EuSrTi2O6 (I-42m) (at 6 GPa) was studied in GGA-PBEsol, where its magnetic moment equals 0.68 μB per atom.
Measurements on unstrained PtU (CrB type, Cmcm) find a saturation moment per atom of 0.113 μB. orthorhombic PtU (Cmcm, no. 63) (+3.6% biaxial strain in the (001) plane) was studied in GGA-PBEsol (remark: doubtful: a label or description may not fit the structure that was computed), where its magnetic moment equals 0.61 μB per atom.
rhombohedral Co3Si2 (R-3m, no. 166) was studied in GGA-PBEsol, where its magnetic moment equals 0.13 μB per atom.
Within GGA-PBEsol, tetragonal IrBaK2O4 (I-4m2, no. 119) is found to have a magnetic moment of 0.00 μB per atom.
Within HSE06, tetragonal PbRh2Cr (I4/mmm, no. 139) (on the lattice of CrRh2Sn) is found to have a magnetic moment of 0.00 μB per atom.
Within mBEEF, CuMoO4-III (P-1) is found to have a magnetic moment of 0.17 μB per atom.
Co2O3 (Ia-3) (on the lattice of Mn2O3) was studied in GGA-PBEsol, where its magnetic moment equals 0.60 μB per atom.
As measured, unstrained Fe3Si (Fm-3m) has a saturation moment per atom of 1.2 μB (saturation magnetization). Within LDA (VWN), D03 triiron silicide (+2.4% uniaxial strain along [001]) is found to have a magnetic moment of 1.10 μB per atom.
triclinic CrAlCa2F10 (P-1, no. 2) (at 6 GPa) was studied in AM05, where its magnetic moment equals 0.21 μB per atom.
rhombohedral Fe4Pt3 (R3, no. 146) was studied in r²SCAN+rVV10, where its magnetic moment equals 1.86 μB per atom.
Within MS1, monoclinic CmS2 (P21/m, no. 11) (-0.8% uniaxial strain along [001]) is found to have a magnetic moment of 0.00 μB per atom.
tetragonal Ni3Co2 (I4/mmm, no. 139) was studied in revTPSS, where its magnetic moment equals 1.07 μB per atom.